With DFT (r2SCAN), we obtain for ordered Ga1.5Al1.5O4 in Cm, no. 8 an average volume per atom of 11 Å^3/atom.

With hybrid DFT (HSE06), we obtain for ordered In0.25Ga0.75N in Pmn21, no. 31 an average volume per atom of 12 Å^3/atom.

With DFT (r2SCAN), we obtain for LaGd4Y3O8Te2F4 in Amm2, no. 38 an average volume per atom of 17 Å^3/atom.

With DFT (r2SCAN), we obtain for Cu12ZnAl2GeS16 in I-42m, no. 121 an average volume per atom of 18 Å^3/atom.

With DFT (r2SCAN), we obtain for ZnSc15N16 in Im-3m an average volume per atom of 11 Å^3/atom.

With DFT (r2SCAN), we obtain for YHf2N in P63/mmc, no. 194 an average volume per atom of 19 Å^3/atom.

With DFT (r2SCAN), we obtain for La2O2(O2) in C2/m, no. 12 an average volume per atom of 16 Å^3/atom.

With DFT (r2SCAN), we obtain for MgSc3Zr2N6 in C2/m, no. 12 an average volume per atom of 11 Å^3/atom.

Calculations on Ta2B2As in R-3m with vdW-DF3-opt2 yield an average volume per atom of 12 Å^3/atom.

Experimentally, CaTa2O6 (Pnma) has a volume of 12.41 Å³/atom (diffraction). Calculations on CaTa2O6 in P-3, no. 147 with DFT (r2SCAN) yield an average volume per atom of 13 Å^3/atom.

Calculations on Cs2RbBa2W2O8(AsO4) in P-1, no. 2 with r²SCAN0 yield an average volume per atom of 21 Å^3/atom.

Calculations on SrLaAlSiO6 in F-43m, no. 216 with DFT (r2SCAN) yield an average volume per atom of 10 Å^3/atom.

With HSE06+D3, we obtain for Ga2GeTe2 in R3m, no. 160 an average volume per atom of 27 Å^3/atom.

With r²SCAN+U, we obtain for AlTiO3 in C2 an average volume per atom of 10 Å^3/atom.

With DFT (r2SCAN), we obtain for SiTeS in P21/c, no. 14 an average volume per atom of 31 Å^3/atom.

Calculations on TiRuZnSi in F-43m, no. 216 with DFT (r2SCAN) yield an average volume per atom of 14 Å^3/atom.

With DFT (r2SCAN), we obtain for Al2S3 in R-3c, no. 167 an average volume per atom of 17 Å^3/atom.

Calculations on Ac3Os in P6322, no. 182 with DFT (r2SCAN) yield an average volume per atom of 40 Å^3/atom.

Calculations on L12 Co3Pt with DFT (r2SCAN) yield an average volume per atom of 12 Å^3/atom.

Measurements on CsCu3O2 (P-3m1) find a volume of 21.65 Å³/atom (diffraction). Calculations on CsCu3O2 in P-3m1, no. 164 with DFT (r2SCAN) yield an average volume per atom of 21 Å^3/atom.

Calculations on KNbWO6 in P2, no. 3 with r²SCAN+U yield an average volume per atom of 14 Å^3/atom.

Experimentally, ZnGeN2 (Pna21) has a volume of 11.40 Å³/atom (diffraction). With r²SCAN+rVV10, we obtain for chalcopyrite ZnGeN2 an average volume per atom of 11 Å^3/atom.

Experiment gives BaNbO3 (Pm-3m) a volume of 13.18 Å³/atom (diffraction). Calculations on BaNbO3 in P23, no. 195 with DFT (r2SCAN) yield an average volume per atom of 15 Å^3/atom.

Calculations on BiGa2O4 in I41/amd with DFT (r2SCAN) yield an average volume per atom of 16 Å^3/atom.